{"formula": "NiAs-type molybdenum mononitride", "sg": "P6₃/mmc, No. 194", "xc": "LDA", "electronic DOS in a window of about ±0.2 eV centered on the Fermi energy [states/eV per atom]": 0.480, "average Fermi velocity [10⁵ m/s]": 6.858}
{"formula": "GaAlAsSb", "sg": "P3m1, No. 156", "xc": "PET-MAD-S 1.6 (machine-learned potential)", "elastic modulus C44 [GPa]": 27.83, "Poisson's ratio ν_H in the Hill approximation": 0.260, "Vickers hardness (empirical model) [GPa]": 5.131, "longitudinal wave speed c_L in a polycrystal [km/s]": 4.716, "v_t (polycrystal) [km/s]": 2.686, "θ_D from elastic constants [K]": 300.6}
{"formula": "Li2AgVF6", "sg": "P21/c", "xc": "PBE+U", "calculated E_g sampled on the k-grid (possibly larger than the full-zone gap, set to 0 when less than 0.1 eV) [eV]": 2.30}
{"formula": "CrPdOSe", "sg": "Pm, No. 6", "xc": "LDA", "a [Å]": 5.126, "lattice constant b [Å]": 3.041, "c-axis length [Å]": 7.136, "calculated density [g cm⁻³]": 7.779, "average nearest-neighbor distance [Å]": 2.061, "cell angle beta (conventional cell) [°]": 103.5}
{"formula": "ZrV₄N₅ (zirconium vanadium nitride)", "sg": "Immm, No. 71", "case": "uniaxial [100] strain of +1.2%", "xc": "r2SCAN", "electronic DOS in a window of about ±0.2 eV centered on the Fermi energy [states/eV per atom]": 0.675, "uniaxial tensile stress (negative in compression) [GPa]": 4.497}
{"formula": "ZnSiN2", "sg": "P3m1", "xc": "PBEsol", "conduction-band effective mass [m₀]": 0.23}
{"formula": "MnFeNi6", "sg": "P4/mmm", "case": "+2% uniaxial strain along [001]", "xc": "LDA", "V/N [A^3/atom]": 10.4}
{"formula": "B2 CdAg", "experiment": "volume = 18.46 Å³/atom (diffraction)", "xc": "PBEsol", "V/N [A^3/atom]": 18.0}
{"formula": "oldhamite (calcium monosulfide)", "experiment": "smallest direct gap = 5.3 eV", "xc": "GW (G0W0 from LDA)", "calculated E_g^dir [eV]": 5.116}
{"formula": "rutile tin(IV) oxide", "case": "under 4 GPa pressure", "experiment": "SnO2 (rutile, P42/mnm) at ambient pressure: highest zone-centre phonon = 779.2 cm⁻¹ (powder, Raman)", "xc": "rigid-ion Morse (force field)", "remark": "without LO-TO splitting", "highest-frequency Γ mode without LO–TO splitting [cm⁻¹]": 881}
{"formula": "NaTl-type LiZn", "sg": "Fd-3m, No. 227", "experiment": "volume = 15.14 Å³/atom (diffraction)", "xc": "r2SCAN", "V/N [A^3/atom]": 14.2}
{"formula": "hafnium titanate (HfTiO₄)", "sg": "I-4m2, No. 119", "experiment": "HfTiO4 (orthorhombic, Pbcn): optical gap = 3.42 eV (film, as deposited, indirect allowed transition, XPS Hf:Ti 0.48:0.52, optical absorption)", "xc": "PBEsol0", "calculated E_gap [eV]": 4.50}
{"formula": "cadmium monosulfide (CdS)", "sg": "P6₃mc, No. 186", "experiment": "CdS (sphalerite, F-43m): band gap = 2.4 eV", "xc": "LDA", "calculated E_g^dir [eV]": 0.725}
{"formula": "potassium bromide (KBr)", "sg": "Pm-3m, No. 221", "case": "under 4 GPa pressure", "experiment": "KBr (Fm-3m) at ambient pressure: static permittivity = 4.66", "xc": "LDA", "static k value": 5.8}
{"formula": "Al₃AsSb₂", "sg": "P3m1, No. 156", "case": "uniaxial [11-20] strain of +3%", "xc": "PET-OMat-S (machine-learned potential)", "V/N [A^3/atom]": 28.3}
{"formula": "wurtzite lithium fluoride", "sg": "P6₃mc, No. 186", "case": "ε_biax = +2% in the (0001) plane", "experiment": "unstrained LiF (Fm-3m): band gap = 13.6 eV (direct, at zone centre)", "xc": "PBEsol", "calculated E_g^dir [eV]": 7.441}
{"formula": "ScInAl₂N₄ (scandium indium aluminum nitride)", "sg": "P2/m, No. 10", "xc": "PBEsol", "bulk modulus B [GPa]": 223}
{"formula": "Al₃InAs₄ (aluminum indium arsenide)", "sg": "P-43m, No. 215", "case": "uniaxial [110] strain of -0.5%", "xc": "HSE06@PBE", "calculated E_g^dir [eV]": 1.878}
{"formula": "PbRu₂NbO₆ (lead ruthenium niobium oxide)", "sg": "P4/mmm, No. 123", "xc": "r2SCAN", "remark": "doubtful: it includes the strain energy of another functional's geometry", "formation enthalpy [eV atom⁻¹]": -1.00}
{"formula": "B4 zinc monoxide", "experiment": "shear modulus = 44.2 GPa (zincite, polycrystal, 298 K, 99% dense, ultrasonic interferometry), Young's modulus = 127 GPa, C11 = 209.7 GPa (single crystal, 300 K), C12 = 121.1 GPa (single crystal), C13 = 105.1 GPa (single crystal), C33 = 210.9 GPa (zincite, single crystal, 298 K)", "xc": "MACE-MPA-0 (machine-learned potential)", "G_H [GPa]": 40.12, "Hill-averaged Young's modulus [GPa]": 109.2, "elastic modulus C11 [GPa]": 189.8, "elastic modulus C12 [GPa]": 111.6, "elastic modulus C13 [GPa]": 94.10, "elastic modulus C33 [GPa]": 202.2}
{"formula": "Y₄Co₇Ge₆ (yttrium cobalt germanide)", "sg": "Im-3m, No. 229", "xc": "PBE", "net magnetic moment μ [μB per atom]": 0.00}
{"formula": "MgCdW₂O₈ (magnesium cadmium tungsten oxide)", "sg": "P2, No. 3", "case": "+3.6% strain along the [001] axis, no transverse cell relaxation", "xc": "HSE06@PBE", "calculated E_g^dir [eV]": 4.856}
{"formula": "InGaSe₂ (indium gallium selenide)", "sg": "P-6m2, No. 187", "case": "with the lattice vectors of InGaS₂", "xc": "HSE06@PBE", "calculated E_gap [eV]": 1.29}
{"formula": "C49-titanium disilicide", "xc": "rSCAN", "remark": "doubtful: it includes the strain energy of another functional's geometry", "total energy with respect to the Fddd structure [meV atom⁻¹]": -14.79}
{"formula": "KNaI₂ (potassium sodium iodide)", "sg": "R-3m, No. 166", "xc": "PBEsol", "elastic modulus C13 [GPa]": 11.37, "elastic modulus C33 [GPa]": 22.62, "elastic modulus C44 [GPa]": 10.78, "Poisson's ratio ν_H in the Hill approximation": 0.283, "longitudinal wave speed c_L in a polycrystal [km/s]": 2.643, "v_t (polycrystal) [km/s]": 1.455}
{"formula": "rutile titanium(IV) oxide", "sg": "P4₂/mnm, No. 136", "experiment": "band gap = 3.1 eV (rutile, bulk)", "xc": "HSE03", "calculated E_gap [eV]": 3.04}
{"formula": "SnSi7", "sg": "P3m1", "case": "+2% biaxial strain in the (0001) plane", "xc": "PET-MAD-S 1.6 (machine-learned potential)", "strain-induced change in total energy [meV atom⁻¹]": 9.708, "average in-plane stress (σ_xx + σ_yy)/2 (tensile > 0) [GPa]": 3.428}
{"formula": "Cs₄V₂S₅ (cesium vanadium sulfide)", "sg": "Cm, No. 8", "case": "ε_biax = -2.4% in the (010) plane", "xc": "PBEsol", "remark": "doubtful", "electronic DOS in a window of about ±0.4 eV centered on the Fermi energy [states/eV per atom]": 0.361, "spin polarization ratio near the Fermi energy [%]": 90.72}
{"formula": "cobaltous iodide (CoI₂)", "sg": "C2/m, No. 12", "xc": "r2SCAN+rVV10", "calculated E_gap [eV]": 0.46}
{"formula": "SnPtTe₄ (tin platinum telluride)", "sg": "P2/m, No. 10", "case": "uniaxial [010] strain of +2.4%", "xc": "PBEsol", "V/N [A^3/atom]": 27.1}
{"formula": "Pb₂SbAuTe₅", "sg": "P3m1, No. 156", "xc": "rev-vdW-DF2", "V/N [A^3/atom]": 31.0}
{"formula": "L12 trinickel aluminide", "case": "under 4 GPa pressure", "experiment": "Ni3Al (L12, Pm-3m) at ambient pressure: saturation moment per atom = 0.0575 μB", "xc": "LDA", "remark": "doubtful: the smearing may have much effect on the result", "net magnetic moment μ [μB per atom]": 0.00}